Computed values

1. ordered MgTe0.25Se0.75 [R3m]: PBE (remark: without LO-TO splitting) highest phonon wavenumber at q = 0 (without LO–TO splitting) 313 cm⁻¹
2. fluorite zirconium dioxide: PET-MAD-S 1.6 (machine-learned potential) (remark: without LO-TO splitting) highest phonon wavenumber at q = 0 (without LO–TO splitting) 576 cm⁻¹; vs observed: ZrO2 (monoclinic, P21/c): highest zone-centre phonon = 753 cm⁻¹ (powder, Raman spectroscopy)
3. AgZn2InSe4 [I-42m]: PET-OMAD-S (machine-learned potential) V/N 25 Å³/atom
4. ordered Zr0.75Ti0.25O2 [C222], under biaxial strain of -2.25% in the (100) plane, other dimensions fixed: PBE (remark: doubtful: it includes the strain energy of another functional's geometry) strain energy E_s 31.11 meV per atom
5. CuAu-type copper indium diselenide: WC V/N 24 Å³/atom; vs observed: CuInSe2 (I-42d): volume = 24.24 Å³/atom (diffraction)
6. TiWRu2 [P4/mmm]: PBE formation energy per atom -0.3 eV per atom
7. MgMnOSe [Pm]: PBE net magnetic moment μ 0.0 μB per atom
8. 2H-aluminum nitride: HSE06@PBE computed E_gap 5.6 eV; vs observed: band gap = 6.28 eV (hexagonal, 0 K)